Calculated properties

[r2SCAN] BeMgSi2P4 in I-4, tetragonal: transverse wave speed cT in a polycrystalline solid = 4.694 km s⁻¹, elastic Debye temperature θD = 584.6 K
[DSH] cesium aluminum hydride Cs2AlH5 in P4/mmm, tetragonal: calculated band gap Eg = 4.68 eV
[PBEsol] Ce4Mn4SiGe3 in I4mm: bulk modulus B0 = 92 GPa
[r2SCAN+D3(BJ)] alpha-tin(II) oxide in P4/nmm, tetragonal, -3% uniaxial deformation along [110]: unit-cell parameter a = 3.740 Å, cell length c = 4.833 Å, D_calc = 6.622 g/cm^3, average nearest-neighbor distance = 2.203 Å, minimum distance from O to its nearest neighbors = 2.203 Å, first-shell O bond distance (max.) = 2.203 Å; vs experiment: unstrained SnO (P4/nmm): a = 3.8, c = 4.84 Å; unstrained SnO (tP4, P4/nmm): density = 6.45 g/cm³
[HLE17] Al3GaP3As in Pm, monoclinic: calculated minimum direct energy gap = 2.207 eV
[HSE06] intermetallic Ir3Mg in Cmmm, orthorhombic: atomic volume = 14.2 A^3/atom
[r2SCAN] indium gallium aluminum phosphide In2GaAlP4 in Cm, monoclinic: ⟨d⟩ from the P site to its 4 NNs = 2.465 Å
[r2SCAN] Cd2Hg2Se2TeS in P1, triclinic: lowest ω_opt(Γ) (< 0 if imaginary) = 20.92 1/cm
[HSE06+D3(BJ)] AsFCl2 in Cm, monoclinic (remark: doubtful: it relaxed to a cell whose proportions differ from the given one's by over 8%): electron band mass = 1.10 m0
[r2SCAN] orthorhombic potassium cyanide in Pmmn, orthorhombic: atomic volume = 22.6 A^3/atom
[PET-OMat-S (machine-learned potential)] iridium gallium boride Ir3Ga2B in Pmm2, orthorhombic: bulk modulus B0 = 225 GPa
[r2SCAN+rVV10] B3P2N in Cmcm: highest Γ-point phonon frequency of the simulation cell = 1227 1/cm
[MACE-MPA-0 (machine-learned potential)] intermetallic CaAuZn2Sn in I4mm, tetragonal: atomic volume = 22.0 A^3/atom
[r2SCAN] YZr2 in R-3m: bulk resistivity at room temperature = 114.0 micro-ohm cm
[HSE06] cadmium mercury zinc sulfide CdHgZn4S6 in P3m1, trigonal: D_calc = 4.866 g/cm^3, average nearest-neighbor distance = 2.390 Å, unit-cell parameter a = 3.935 Å, cell length c = 19.52 Å, ⟨d⟩ from the S site to its 4 NNs = 2.423 Å
[r2SCAN] Zn2Pt2Rh2NbTi in C222, orthorhombic: lowest ω_opt(Γ) (< 0 if imaginary) = 88.92 1/cm